DFT results

At the PET-OMat-S (machine-learned potential) level, TaCoRh intermetallic (C2/m) (-1% equibiaxial strain in (001)) (remark: without LO-TO splitting) shows a top zone-centre optical mode of 240 1/cm.

At the r2SCAN+D3(BJ) level, α-quartz GeO2 (P3_121) (+3% equibiaxial strain in (0001)) shows a volume of 13.9 Å³ per atom. In experiments on unstrained GeO2 (P3121), the volume is 13.54 Å³/atom (298 K, diffraction).

According to optPBE-vdW, NiSn2 (Fm-3m) (remark: doubtful) has a D(E) averaged from about 0.4 eV below to about 0.4 eV above EF of 0.446 states/eV per atom.

At the PBEsol level, Sr2Pt3Zn (R-3m) shows a volume of 19.3 Å³ per atom.

According to PET-OMAD-S+D3(BJ) (machine-learned potential), LiBeP (lithium beryllium phosphide) (R-3m) has a ΔHf of -0.56 eV per atom.

At the PET-OMat-S (machine-learned potential) level, Ca2In3GaTe8 (calcium indium gallium telluride) (Pm) shows a volume of 34.6 Å³ per atom.

According to PBEsol, CsB3S5 (P1) has a volume of 23.0 Å³ per atom.

According to PBEsol, Ga2SeTe2 (Cc) (-1.5% equibiaxial strain in (010)) has a frequency of the lowest Γ-point optical mode (negative values denote imaginary frequencies) of 35.97 1/cm.